Formula; Space group; System; Theory; Theoretical largest spacing between adjacent energy levels near the Fermi level [eV]; Theoretical highest occupied to lowest unoccupied eigenvalue gap [eV]; measured
hexagonal PbFCl; P63/mmc, no. 194; O_{F}, 12.5% O; revTPSS; 2.431; 0.867; undoped PbFCl (P4/nmm): band gap = 5.2 eV (single crystal, reflection spectroscopy)